First-principles data

| crystal | space group | case | observed | theory | mean atomic volume [Å³/atom] |
|---|---|---|---|---|---|
| SnGe3Si12 | #160 | +1.5% biaxial strain in the (0001) plane | - | LDA | 21.2 |
| Pt2Ga3 | P-3m1 | - | volume = 15.95 Å³/atom (diffraction) | r2SCAN | 16.4 |
| Au-Ga compound AuGa4 | #68 | - | - | PBE | 19.3 |
| rock-salt lithium fluoride | - | at 5 GPa | LiF (Fm-3m) at ambient pressure: volume = 8.17 Å³/atom (diffraction) | r2SCAN | 7.5 |
| zirconium titanium sulfide (ZrTiS4) | #115 | - | - | GFN1-xTB (tight binding) | 18.6 |
| K2PtCl6-type rubidium hexachlorotellurate | - | - | volume = 29.77 Å³/atom (diffraction) | PET-OMAD-S (machine-learned potential) | 29.6 |
| Nd-Au-Pb compound NdAuPb | #186 | - | - | MACE-MPA-0 (machine-learned potential) | 26.5 |
| GeSi2O6 | #5 | +3% biaxial strain in the (001) plane | - | PBE | 14.4 |
| Hf2Si3C5 | #156 | - | - | PBEsol | 12.5 |
| lithium iron cobalt oxide (Li6Fe5CoO12) | #12 | - | - | PBE+U | 9.3 |
| iron platinum arsenide (FePtAs) | #189 | - | - | SevenNet-l3i5 (machine-learned potential) | 14.5 |
| lead titanium hafnium oxide (Pb2TiHfO6) | #38 | at 3 GPa | - | PBEsol | 12.9 |